Calculated properties

Calculations on Zr3PtS6Se2 in R-3m (+1.6% uniaxial strain along [0001]) with PET-OMat-S (machine-learned potential) yield a volume of 23.7 Å³ per atom.
Calculations on Al2Co3 in R-3m with MACE-MPA-0 (machine-learned potential) yield a lowest optical phonon at the zone centre (negative if imaginary) of 95.56 cm⁻¹.
With TM, we obtain for Ti3SSe3Te2 in P3m1 (on the lattice of Hf3SSe3Te2) (remark: doubtful: the average over energy may be far from the value at the Fermi level itself, and can even change the other way) a density of states within about 0.2 eV of the Fermi level of 0.462 states/eV per atom.
Calculations on Hg2Zn2SSe3 in P-421m with HSE06 (remark: doubtful: two programs disagree under PBEsol) yield a refractive index at 589 nm of 2.735.
With WC, we obtain for Zn2MgO3 in P-3m1 (-0.8% biaxial strain in the (0001) plane) a volume of 9.5 Å³ per atom.
Calculations on CeIrAl4Ga2 in P4/mmm with optB88-vdW yield a calculated band gap of 0.00 eV.
Calculations on Ce2FeGe4 in Amm2 (+2% uniaxial strain along [100], other dimensions held) with PBEsol yield a calculated band gap of 0.00 eV.
With LDA, we obtain for In4Cs4As3P in P1 (remark: doubtful: it includes the strain energy of another functional's geometry) a formation energy of -0.45 eV per atom.
Calculations on C4H8N2O4 in C2/m (at 8 GPa) with MN12-SX yield a calculated smallest direct gap of 4.813 eV.
With BEEF-vdW, we obtain for Cu4PtPd4Co4 in I4/m a calculated band gap of 0.00 eV.
Calculations on lead hafnate in R-3 with PBEsol yield a volume of 16.6 Å³ per atom. Measurements on PbHfO3 (Pbam) find a volume of 14.10 Å³/atom (100 K, diffraction).
Calculations on ordered MgS0.5Te0.5 in R3m with r2SCAN yield a density of 3.115 g/cm³, a mean distance to the nearest neighbour of 2.551 Å, a lattice constant a of 4.280 Å, a lattice constant c of 63.00 Å and a mean distance from the Mg site to its 4 nearest neighbours of 2.630 Å.